CdAgNaSeS in P3m1, no. 156, (3+3) SL; r²SCAN; formation energy: -0.7 eV/atom
Hg2BiSbAs2 in Pc, 2 + 2 superlattice; HSE06 (remark: doubtful: it includes the strain energy of another functional's geometry); formation energy: 0.1 eV/atom
Ti4Mn3Rh in P4/mmm; LAK (remark: doubtful: it includes the strain energy of another functional's geometry); formation energy: -0.1 eV/atom
Heusler SnCo2Mn; GGA-PBEsol; formation energy: -0.1 eV/atom [expt.: formation enthalpy = -0.162 eV per atom (give or take 0.029, at 298 K, by direct synthesis calorimetry)]
B2 FeCo in Pm-3m, no. 221; GGA-PBEsol; formation energy: 0.0 eV/atom
Zn4RhCoMn2 in P4/mmm, no. 123, (1+1) SL; LDA (remark: doubtful: it includes the strain energy of another functional's geometry); formation energy: 0.0 eV/atom
PtGeTe in P213; PET-MAD-S 1.6 (machine-learned potential); formation energy: -0.5 eV/atom
NbSe2 in R3m, no. 160; rev-vdW-DF2; formation energy: -0.9 eV/atom